Calculated properties

In2Sn2O7 [Fd-3m]
functional: rev-vdW-DF2
calculated bandgap: 0.57 eV

Bi4Ge [I4/mmm]
functional: DFT-PBE
ρ_calc: 10.18 g cm⁻³
average nearest-neighbour interatomic distance: 3.218 Å
a: 3.779 Å
lattice constant c: 20.75 Å
average Ge-site bond length (8 nearest neighbors): 3.158 Å

β-Sn3N4, +3% uniaxial strain along [0001], other dimensions held
functional: PET-MAD-S 1.6 (machine-learned potential)
elastic strain energy: 11.39 meV per atom
longitudinal stress in uniaxial tension (+) or compression (−): 7.166 GPa

rock-salt NaBr [Fm-3m], +4.5% biaxial strain in the (001) plane, other dimensions held
functional: DFT-PBEsol
average nearest-neighbour interatomic distance: 2.967 Å
minimum first-shell distance around Na: 2.967 Å
maximum first-shell Na–neighbour separation r_max: 3.101 Å

FeCo [Pm-3m]
functional: DFT-PBEsol
cell volume per atom: 10.9 Å3/atom
experiment: volume 11.66 Å³/atom (diffraction)

La2NiSnO6 [P2_1/c], spins alternating (001) planes
functional: r2SCAN+rVV10
cell volume per atom: 12.8 Å3/atom

Hf2ZrGeO8 [C222]
functional: MACE-MPA-0 (machine-learned potential)
enthalpy of formation: -3.13 eV per atom

ZnSn2GeO4 [Cm], at 4 GPa
functional: SCAN
mh* (harmonic average over directions): 1.966 m0

TiCuAl [P3m1]
functional: DFT-PBE
bulk elastic modulus: 106 GPa

smithsonite (ZnCO3), +1.6% biaxial strain in the (0001) plane
functional: DFT-PBEsol
remark: doubtful: two programs disagree under PBEsol
mh* (harmonic average over directions): 1.686 m0

YSc2InN4 [R3m]
functional: DFT-PBE
electron effective mass m*: 0.42 m0

PbTiO3 [Amm2]
functional: DFT (LDA)
calculated bandgap: 1.93 eV

FeCoPdNi [Pmmm], +1.5% uniaxial strain along [010]
functional: DFT-r2SCAN
DOS near EF (about ±0.2 eV): 0.452 states/eV per atom
Fermi-surface average of vF: 4.796 10⁵ m/s
spin polarization near EF: -37.71 %
maximum local spin moment: 3.116 μ_B

KLaTiNbO6 [F-43m]
functional: DFT-r2SCAN
DOS near EF (about ±0.2 eV): 0.210 states/eV per atom

Ti5FeSn2 [Amm2], at 15 GPa
functional: DFT-PBEsol
cell volume per atom: 15.0 Å3/atom

fcc Co
functional: DFT-PBE
elastic modulus C12: 174.1 GPa
elastic modulus C44: 145.1 GPa
maximum local spin moment: 1.641 μ_B
Poisson's ratio (Hill): 0.295
longitudinal acoustic velocity (polycrystalline average): 6.213 km/s
polycrystalline transverse sound velocity: 3.348 km/s
experiment: C12 160 GPa (298 K), C44 92 GPa (298 K), Poisson's ratio 0.337 (β (fcc), 298 K); Co (P63/mmc): longitudinal speed of sound 5.73 km/s (polycrystal), transverse speed of sound 3.1 km/s (293 K); Co (cubic close-packed (fcc), nanocrystalline, Fm-3m): ordered moment 1.8 μB (film, 21.6 nm, for Co, 300 K, SQUID magnetometry)

HfNbTi2Si4 [Pmmm]
functional: DFT (LDA)
DOS near EF (about ±0.2 eV): 0.573 states/eV per atom

cubic BaZrO3, -1% biaxial strain in the (110) plane
functional: MACE-MPA-0+D3(BJ) (machine-learned potential)
elastic strain energy: 2.885 meV per atom
half-trace of the in-plane stress tensor (compression negative): -3.099 GPa

Sr2TiSnO6 [I4/m]
functional: DFT-PBEsol
enthalpy of formation: -2.80 eV per atom

ordered CdS0.6Se0.4 [R3m], +3% biaxial strain in the (0001) plane
functional: DFT-PBEsol
calculated Eg^dir: 0.607 eV

TiPt7Si5Ge3 [Pm], +2.25% uniaxial strain along [100]
functional: DFT (LDA)
cell volume per atom: 15.4 Å3/atom

HfSnO4 [Cmmm]
functional: PW91
calculated Eg^dir: 2.215 eV

Sr2RuTiO6 [P4/mmm], at 8 GPa
functional: DFT-PBE
DOS near EF (about ±0.2 eV): 0.331 states/eV per atom

CoAgCu3 [I4mm], -0.8% biaxial strain in the (001) plane
functional: DFT-PBEsol
a: 2.588 Å
lattice constant c: 18.26 Å
ρ_calc: 9.708 g cm⁻³
average nearest-neighbour interatomic distance: 2.512 Å
minimum first-shell distance around Ag: 2.588 Å
maximum first-shell Ag–neighbour separation r_max: 2.730 Å